Simulation summary

GGA-PBEsol run on HfWTi2O8 (Pm), +1% biaxial strain in the (001) plane finished: average volume per atom = 11.2 Å^3/atom
GGA-PBE run on t-Se finished: stiffness matrix element C33 = 70.96 GPa, stiffness matrix element C44 = 12.15 GPa, Poisson's ratio ν_H in the Hill approximation = 0.224; vs lab value: C33 76.1 GPa (trigonal, single crystal, 298 K), C44 18.3 GPa (single crystal), Poisson's ratio 0.27 (trigonal, isotropic value calculated from elastic data)
GFN1-xTB (tight binding) run on 4H-SiC, -1.5% biaxial strain in the (10-10) plane finished: average volume per atom = 11.0 Å^3/atom; vs lab value: unstrained SiC (R3m): volume 10.35 Å³/atom (diffraction)
GGA-PBEsol run on SrPbGe2O6 (P4/mmm), +2.25% uniaxial strain along [001] finished: average transverse strain = -0.612 %
EAM (force field) run on FePtNi2 (C2/m) (remark: without LO-TO splitting) finished: ω_max(Γ) = 290 cm-1
optB88-vdW run on Bi3Ta3Te4Se2 (P3m1) (remark: doubtful: it includes the strain energy of another functional's geometry) finished: heat of formation = -0.02 eV/atom
GGA-PBEsol run on WC-type WN (remark: without LO-TO splitting) finished: ω_max(Γ) = 483 cm-1
HSE run on BiAsSTe2 (R3m), on the lattice of BiSbSTe2 finished: computed E_g (direct) = 0.376 eV
PBE+D3(BJ) run on WMoS4 (C2/m), at 3 GPa finished: lattice constant a = 24.09 Å, lattice parameter b = 3.127 Å, unit cell dimension c = 5.417 Å, ρ_calc = 6.814 g/cm3, mean nearest-neighbor separation = 2.393 Å
GGA-PBE run on In2Ga2PSbAs2 (C2), at 4 GPa (remark: doubtful: the gap is so narrow that the bands may be inverted) finished: average electron effective mass = 0.02 mₑ
r²SCAN run on Co4ZnGe3 (R3) finished: average DOS within approximately ±0.2 eV of the Fermi level = 0.289 states/eV per atom, spin polarization near the Fermi level = -39.51 %, maximum local spin moment = 0.738 μB
HSE run on Ge2ZrTiO6 (R3m), +2.4% uniaxial strain along [0001] finished: computed E_g (direct) = 3.764 eV
PET-OMat-S (machine-learned potential) run on Pd3AuCu4 (Pmm2), -1% uniaxial strain along [001] finished: strain energy per atom = 0.625 meV/atom, tension-positive uniaxial stress = -1.482 GPa
CHGNet 0.3.0 (machine-learned potential) run on Sr2SiMnO6 (P-3m1) (remark: not the ground state) finished: lowest optical phonon frequency at Γ (imaginary shown as negative) = -75.57 cm-1
GGA-PBE run on Zn3HgSTe3 (Pmm2) (remark: doubtful: it includes the strain energy of another functional's geometry) finished: heat of formation = -0.41 eV/atom
GGA-PBEsol run on Y2InN3 (I4/mmm) finished: lowest optical phonon frequency at Γ (imaginary shown as negative) = 103.2 cm-1
PET-OMat-S (machine-learned potential) run on CuSnSb2 (R3m) finished: heat of formation = 0.10 eV/atom
HSE06@PBE run on PbCdSe2 (R3m), at 1 GPa finished: computed E_g (direct) = 2.162 eV
GGA-PBEsol run on Ca2TiSiO6 (Fm-3m), +3% biaxial strain in the (001) plane finished: average volume per atom = 10.6 Å^3/atom; vs lab value: unstrained Ca2TiSiO6 (Fm-3m): volume 10.17 Å³/atom (diffraction)
GGA-PBEsol run on KCrAs2S7 (C2), +2.4% biaxial strain in the (001) plane finished: average electron effective mass = 0.36 mₑ
GGA-PBEsol run on Hg2PCl (P3m1), on the lattice of Cd2PCl finished: mean nearest-neighbor separation = 2.528 Å, avg. 1NN shell distance (Hg site) = 2.604 Å
GGA-PBEsol run on Zr4Al2CO (P312) finished: average volume per atom = 16.3 Å^3/atom
PBE0@PBE run on Al5BN6 (R3), +1% biaxial strain in the (0001) plane finished: computed E_g (direct) = 6.244 eV
PET-OMat-S (machine-learned potential) run on PbSi2 (C2/m), -1.6% biaxial strain in the (001) plane finished: average volume per atom = 25.9 Å^3/atom